Simulation summary

dolerophanite (copper oxysulfate) was studied in AM05, where its lattice parameter a equals 9.395 Å, its b lattice parameter equals 6.340 Å, its lattice constant c equals 7.845 Å and its β equals 123.69 °. In experiments on it, a = 9.355, b = 6.312, c = 7.628 Å (monoclinic dolerophanite, C2/m setting, x-ray diffraction, on the paper's own axes).

tetragonal RuIn3 in No. 136 was studied in revPBE+D3, where its lattice parameter a equals 7.014 Å and its lattice constant c equals 7.210 Å. When it is measured, a = 6.995, c = 7.236 Å (powder X-ray diffraction).

NiSO4 in Cmcm was studied in r²SCAN+D4 (remark: in its own antiferromagnetic order), where its net spin moment equals 0.00 μB/atom.

Within vdW-DF2, zinc-blende copper(I) chloride is found to have a bulk elastic modulus of 40 GPa. As measured, it has a bulk modulus of 38.1 GPa (powder, high-pressure neutron diffraction).

Within HSE06, corrected for spin-orbit coupling, cubic Tl3TaS4 in No. 217 is found to have a calculated lowest direct bandgap of 2.90 eV. As measured, it has a band gap of 2.6 eV.

Within r²SCAN+D4, Li3NiCoMnO6 in C2 (remark: with HSE06's ε∞) is found to have a highest Γ-point phonon frequency including LO-TO splitting of 709 cm^-1.

layered perovskite distrontium ruthenate in No. 139 was studied in revPBE+D3, where its Ru spin magnetic moment ms equals 0.00 μ_B.

θ-Fe4Al13 in No. 12 was studied in GGA-PBEsol, where its Fe spin magnetic moment ms equals 0.00 μ_B.

Within r²SCAN+rVV10, trigonal platinum diselenide in No. 164 (remark: without LO-TO splitting) is found to have a highest-frequency Γ mode without LO–TO splitting of 228 cm^-1.

diopside (calcium magnesium metasilicate) in No. 15 was studied in AM05, Reuss's bound, as under hydrostatic pressure, where its bulk elastic modulus equals 94 GPa. Experiment gives it a bulk modulus of 114.4 GPa (diopside, 298 K, isothermal).

rhombohedral SnP2S6 in No. 146 was studied in r²SCAN0, where its mean atomic volume equals 23.7 Å³ per atom.

sphalerite-type cadmium telluride was studied in vdW-DF2, where its lattice parameter a equals 6.803 Å. Measurements on it find a = 6.481 Å.

α-calcium tetraborate was studied in PET-OMat (a learned potential that was trained on PBE), at its own relaxed structure and not DFT's, where its formation energy equals -2.61 eV atom⁻¹. Experimentally, it has a formation enthalpy of -798.8 kcal/mol (single crystal, 298 K).

Sn2P2S6 in Pc was studied in optB86b-vdW, where its lattice parameter a equals 6.563 Å, its b lattice parameter equals 7.458 Å, its lattice constant c equals 11.268 Å and its β equals 124.21 °. As measured, Sn2P2S6 (Pc) has a = 6.529, b = 7.485, c = 11.317 Å (on the paper's own axes).

Within GGA-PBE, pyrite cobalt disulfide is found to have a mean atomic volume of 13.9 Å³ per atom. When it is measured, the volume is 14.16 Å³/atom (295 K, diffraction).

Within vdW-DF-cx, inverse spinel magnesium indium sulfide in No. 74 is found to have a lattice parameter a of 7.651 Å, a b lattice parameter of 7.567 Å and a lattice constant c of 10.709 Å.